At the HSE06 level, Br2 Hg3 Te2 (I213, no. 199) shows a calculated minimum vertical gap between the valence and conduction bands of 2.81 eV. In the lab, Br2 Hg3 Te2 (I213) shows a band gap of 2.5 eV.

According to r2SCAN, Ce1 Ni2 Sb2 (P4/nmm, no. 129) has a theoretical density of 8.37 g cm⁻³, an energy relative to the most stable decomposition products of 0 meV/atom, a crystal binding energy relative to isolated atoms of 4.37 eV per atom and a total density of states (TDOS) at EF of 0.49 per eV per atom.

At the derived from G0W0@HSE06 level, Bi4 Cl1 O8 Ta1 (P4/mmm, no. 123) shows an Eg(G0W0) − Eg(HSE06) of 0.32 eV.

At the r²SCAN+rVV10 level, cesium auride (Pm-3m, no. 221) shows a bulk elastic modulus of 17 GPa.